rock-salt BaO (Fm-3m), (110) surface, 11.7 Å film / AM05 (remark: doubtful) / theoretical smallest direct gap 2.448 eV; vs observed: bulk BaO (NaCl type, Fm-3m): smallest direct gap = 3.98 eV (single crystal, 2 K, direct gap at X point)
PbSnO2 (P21/m), sheet, 1 layer / HSE06@PBE / theoretical smallest direct gap 3.542 eV
BiSbSeTe2 (R3m), sheet, 1 layer / DFT-LDA / theoretical smallest direct gap 1.112 eV
beta-Br8Nb3 / HSE / theoretical smallest direct gap 0.165 eV; vs observed: optical gap = 0.37 eV (layer-dimerized low-temperature phase, single crystal, FTIR transmission spectroscopy)
In4SSe3 (Cm, No. 8) / PBEsol+D3(BJ) / theoretical smallest direct gap 0.308 eV
In2SSe (P3m1, No. 156), two-dimensional crystal, 4 layers / PBE+D3(BJ) / theoretical smallest direct gap 0.772 eV
ferroelectric LiNbO3 (R3c), (11-20) surface, 7.7 Å film / GGA-PBEsol / theoretical smallest direct gap 2.899 eV; vs observed: bulk LiNbO3 (R3c): smallest direct gap = 3.9 eV (single crystal, 298 K, direct transition)
Pt2S6Sn (P-31m, No. 162), two-dimensional crystal, 1 layer / rVV10 / theoretical smallest direct gap 2.049 eV